With DFT (r2SCAN), we obtain for In3Al2As5 (space group R3m) (-1% equibiaxial strain in (0001)) an a-axis length of 4.152 Å, a cell parameter along the c axis of 51.80 Å, a calculated density of 4.979 g cm⁻³, an average nearest-neighbor distance ⟨d_NN⟩ of 2.529 Å, a shortest As–neighbor distance in the first coordination shell of 2.445 Å and a d_max from As to its first coordination shell of 2.647 Å. Calculations on LaRe3Si2 (space group P6/mmm) with DFT (PBEsol) yield an a-axis length of 5.436 Å, a cell parameter along the c axis of 3.998 Å, a calculated density of 12.23 g cm⁻³, an average nearest-neighbor distance ⟨d_NN⟩ of 2.641 Å, a shortest Si–neighbor distance in the first coordination shell of 2.541 Å and a d_max from Si to its first coordination shell of 2.541 Å. Calculations on Pb3ZrTi2O9 (space group Cm) (-0.5% equibiaxial strain in (001)) with DFT (PBEsol) yield an a-axis length of 10.02 Å, a lattice parameter b of 5.584 Å, a cell parameter along the c axis of 6.989 Å, a calculated density of 8.095 g cm⁻³, an average nearest-neighbor distance ⟨d_NN⟩ of 2.016 Å and a shortest Zr–neighbor distance in the first coordination shell of 1.969 Å. Calculations on PbSi2Ge3 (space group Cm) with DFT (PBEsol) yield an a-axis length of 17.96 Å, a lattice parameter b of 4.054 Å, a cell parameter along the c axis of 8.225 Å, a calculated density of 5.492 g cm⁻³, an average nearest-neighbor distance ⟨d_NN⟩ of 2.444 Å and a cell angle beta (conventional cell) of 103.6 degrees. Calculations on CaMgW2O8 (space group I-4) with DFT (PBEsol) yield an a-axis length of 5.111 Å, a cell parameter along the c axis of 10.87 Å, a calculated density of 6.549 g cm⁻³ and an average nearest-neighbor distance ⟨d_NN⟩ of 1.893 Å. With PBE+D3(BJ), we obtain for SbNbN2Cl2 (space group R3m) an a-axis length of 3.565 Å, a cell parameter along the c axis of 28.41 Å, a calculated density of 4.997 g cm⁻³, an average nearest-neighbor distance ⟨d_NN⟩ of 2.312 Å, a shortest Nb–neighbor distance in the first coordination shell of 2.018 Å and a d_max from Nb to its first coordination shell of 2.082 Å. As measured, unstrained HfSiO4 (tetragonal, I41/amd) has a density of 7 g/cm³ (298 K). Calculations on hafnium silicate (space group P-6m2) (-1.5% equibiaxial strain in (0001)) with DFT (PBEsol) yield an a-axis length of 5.724 Å, a cell parameter along the c axis of 9.586 Å, a calculated density of 3.304 g cm⁻³, an average nearest-neighbor distance ⟨d_NN⟩ of 1.693 Å, a shortest Hf–neighbor distance in the first coordination shell of 1.912 Å and a d_max from Hf to its first coordination shell of 1.937 Å. With PBE+U, we obtain for MnAlBO4 (space group Ccc2) an a-axis length of 8.080 Å, a lattice parameter b of 14.69 Å and a cell parameter along the c axis of 5.733 Å. With DFT (r2SCAN), we obtain for GeSb2SeTe3 (space group Imm2) an a-axis length of 5.966 Å, a lattice parameter b of 6.043 Å, a cell parameter along the c axis of 12.25 Å, a calculated density of 5.849 g cm⁻³ and an average nearest-neighbor distance ⟨d_NN⟩ of 2.758 Å. Calculations on Mg3CdZn2O6 (space group P3m1) (pressurized to 2.5 GPa) with DFT (PBEsol) yield an a-axis length of 3.028 Å, a cell parameter along the c axis of 14.96 Å, a calculated density of 5.760 g cm⁻³, an average nearest-neighbor distance ⟨d_NN⟩ of 2.125 Å, a shortest Cd–neighbor distance in the first coordination shell of 2.304 Å and a d_max from Cd to its first coordination shell of 2.308 Å. Measurements on Nb3Co4B7 (Cmcm) find a = 3.202, b = 18.432, c = 8.917 Å (diffraction, on the paper's own axes). With DFT (PBE), we obtain for Nb3Co4B7 (space group Cmcm) an a-axis length of 3.205 Å, a lattice parameter b of 18.40 Å and a cell parameter along the c axis of 8.889 Å. Experiment gives unstrained ZrO2 (tetragonal, P42/nmc) a = 5.11 Å (face-centred fluorite-type cell) and a density of 6.1 g/cm³ (high-temperature form). With DFT (PBEsol), we obtain for ZrO2 (space group P42/nmc) (-1.5% uniaxial strain along [001]) an a-axis length of 3.593 Å, a cell parameter along the c axis of 5.098 Å, a calculated density of 6.217 g cm⁻³, an average nearest-neighbor distance ⟨d_NN⟩ of 2.083 Å, a shortest O–neighbor distance in the first coordination shell of 2.083 Å and a d_max from O to its first coordination shell of 2.083 Å. As measured, HfTiO4 (Pbcn) has a density of 7.21 g/cm³. With DFT (PBEsol), we obtain for HfTiO4 (space group P21) an a-axis length of 4.935 Å, a lattice parameter b of 5.026 Å, a cell parameter along the c axis of 5.106 Å, a calculated density of 7.721 g cm⁻³, an average nearest-neighbor distance ⟨d_NN⟩ of 1.985 Å and a cell angle beta (conventional cell) of 99.58 degrees. With DFT (r2SCAN), we obtain for ZrCo6Ge3Si3 (space group P-6m2) an a-axis length of 4.944 Å, a cell parameter along the c axis of 7.601 Å, a calculated density of 7.708 g cm⁻³, an average nearest-neighbor distance ⟨d_NN⟩ of 2.378 Å, a shortest Zr–neighbor distance in the first coordination shell of 2.610 Å and a d_max from Zr to its first coordination shell of 3.143 Å. As measured, Tb3FeGaS7 (P63) has a = 9.633 Å (powder XRD). With DFT (PBE), we obtain for Tb3FeGaS7 (space group P6_3) an a-axis length of 9.646 Å and a cell parameter along the c axis of 6.149 Å. With DFT (PBEsol), we obtain for InSc2AlN4 (space group P-4m2) an a-axis length of 3.396 Å, a cell parameter along the c axis of 9.379 Å, a calculated density of 4.418 g cm⁻³, an average nearest-neighbor distance ⟨d_NN⟩ of 2.039 Å, a shortest In–neighbor distance in the first coordination shell of 2.152 Å and a d_max from In to its first coordination shell of 2.152 Å. Calculations on GdCuGa4 (space group Cmcm) with PBE+U yield an a-axis length of 4.129 Å, a lattice parameter b of 15.80 Å and a cell parameter along the c axis of 6.746 Å. Calculations on Mo2S3Se (space group C2/m) with PBE+D3(BJ) yield an a-axis length of 25.15 Å, a lattice parameter b of 3.180 Å, a cell parameter along the c axis of 5.503 Å, a calculated density of 5.667 g cm⁻³, an average nearest-neighbor distance ⟨d_NN⟩ of 2.419 Å and a cell angle beta (conventional cell) of 102.2 degrees. With DFT (PBEsol), we obtain for TaCr3Si4 (space group R3) (+3% uniaxial deformation along [0001]) an a-axis length of 6.514 Å, a cell parameter along the c axis of 8.487 Å, a calculated density of 7.176 g cm⁻³, an average nearest-neighbor distance ⟨d_NN⟩ of 2.345 Å, a shortest Si–neighbor distance in the first coordination shell of 2.297 Å and a d_max from Si to its first coordination shell of 3.065 Å. With DFT (PBEsol), we obtain for Tl2ZnHgBr6 (space group P4/mmm) (pressurized to 4.5 GPa) an a-axis length of 5.141 Å, a cell parameter along the c axis of 10.26 Å, a calculated density of 7.069 g cm⁻³, an average nearest-neighbor distance ⟨d_NN⟩ of 2.704 Å and an average of the 12 shortest interatomic distances from the Tl site of 3.635 Å. Calculations on AgLi3H8N4 (space group I-4) (+1.5% equibiaxial strain in (001)) with DFT (PBEsol) yield an a-axis length of 4.949 Å, a cell parameter along the c axis of 11.00 Å, a calculated density of 2.377 g cm⁻³, an average nearest-neighbor distance ⟨d_NN⟩ of 1.312 Å, a shortest Ag–neighbor distance in the first coordination shell of 2.399 Å and a d_max from Ag to its first coordination shell of 2.729 Å. As measured, Zr3O (R-3c) has a = 5.63, c = 15.592 Å (diffraction). With DFT (PBEsol), we obtain for Zr3O (space group R-3c) an a-axis length of 5.592 Å, a cell parameter along the c axis of 15.45 Å, a calculated density of 6.899 g cm⁻³ and an average nearest-neighbor distance ⟨d_NN⟩ of 2.248 Å. Calculations on Al2NP (space group R3m) (-1.5% uniaxial deformation along [0001]) with DFT (PBE) yield an a-axis length of 3.493 Å, a cell parameter along the c axis of 17.21 Å, a calculated density of 2.710 g cm⁻³, an average nearest-neighbor distance ⟨d_NN⟩ of 2.032 Å, a shortest Al–neighbor distance in the first coordination shell of 1.897 Å and a d_max from Al to its first coordination shell of 2.078 Å. Calculations on La2GaAl2As (space group Imm2) (+2.4% equibiaxial strain in (001)) with DFT (PBEsol) yield an a-axis length of 4.432 Å, a lattice parameter b of 4.446 Å, a cell parameter along the c axis of 14.49 Å, a calculated density of 5.543 g cm⁻³, an average nearest-neighbor distance ⟨d_NN⟩ of 2.717 Å and a shortest As–neighbor distance in the first coordination shell of 2.469 Å. Calculations on Tb2Mn6P5 (space group I4/mmm) with DFT (PBE) yield an a-axis length of 3.817 Å and a cell parameter along the c axis of 25.26 Å. With DFT (PBEsol), we obtain for Mg4CuO5 (space group I4/mmm) (+1% equibiaxial strain in (001)) an a-axis length of 3.003 Å, a cell parameter along the c axis of 20.87 Å, a calculated density of 4.250 g cm⁻³, an average nearest-neighbor distance ⟨d_NN⟩ of 2.077 Å, a shortest O–neighbor distance in the first coordination shell of 2.050 Å and a d_max from O to its first coordination shell of 2.124 Å. Calculations on Cd4SSe2Te (space group Pm) with DFT (PBE) yield an a-axis length of 7.203 Å, a lattice parameter b of 4.414 Å, a cell parameter along the c axis of 7.639 Å, a calculated density of 5.246 g cm⁻³, an average nearest-neighbor distance ⟨d_NN⟩ of 2.649 Å and a cell angle beta (conventional cell) of 90.02 degrees. Calculations on CaPbTi2O6 (space group P4/mmm) with DFT (PBEsol) yield an a-axis length of 5.494 Å, a cell parameter along the c axis of 3.882 Å, a calculated density of 6.222 g cm⁻³ and an average nearest-neighbor distance ⟨d_NN⟩ of 2.100 Å. Experiment gives unstrained CdS (phase not stated) a density of 4.82 g/cm³ (single crystal, hexagonal, class 6mm). With DFT (PBEsol), we obtain for cadmium sulfide (space group P6_3/mmc) (-1% uniaxial deformation along [11-20]) an a-axis length of 3.820 Å, a cell parameter along the c axis of 6.388 Å, a calculated density of 5.991 g cm⁻³, an average nearest-neighbor distance ⟨d_NN⟩ of 2.710 Å, a shortest S–neighbor distance in the first coordination shell of 2.710 Å and a d_max from S to its first coordination shell of 2.728 Å. When unstrained Cu2Cd (MgNi2 type, P63/mmc) is measured, a = 5, c = 16.17 Å. With DFT (PBEsol), we obtain for Cu2Cd (space group P6_3/mmc) (+2% uniaxial deformation along [11-20]) an a-axis length of 4.961 Å, a cell parameter along the c axis of 15.79 Å, a calculated density of 9.319 g cm⁻³, an average nearest-neighbor distance ⟨d_NN⟩ of 2.574 Å, a shortest Cu–neighbor distance in the first coordination shell of 2.445 Å and a d_max from Cu to its first coordination shell of 2.940 Å. With PBE+D3(BJ), we obtain for Bi4S3Te3 (space group R3m) (+1.5% equibiaxial strain in (001)) an a-axis length of 4.251 Å, a cell parameter along the c axis of 56.60 Å, a calculated density of 7.395 g cm⁻³, an average nearest-neighbor distance ⟨d_NN⟩ of 2.966 Å, a shortest Te–neighbor distance in the first coordination shell of 3.029 Å and a d_max from Te to its first coordination shell of 3.045 Å. Calculations on Hf2RuSiO8 (space group P-4m2) (at 1.5 GPa) with DFT (PBE) yield an a-axis length of 3.437 Å, a cell parameter along the c axis of 10.30 Å, a calculated density of 8.382 g cm⁻³, an average nearest-neighbor distance ⟨d_NN⟩ of 1.993 Å and an average of the 4 shortest interatomic distances from the Ru site of 2.026 Å.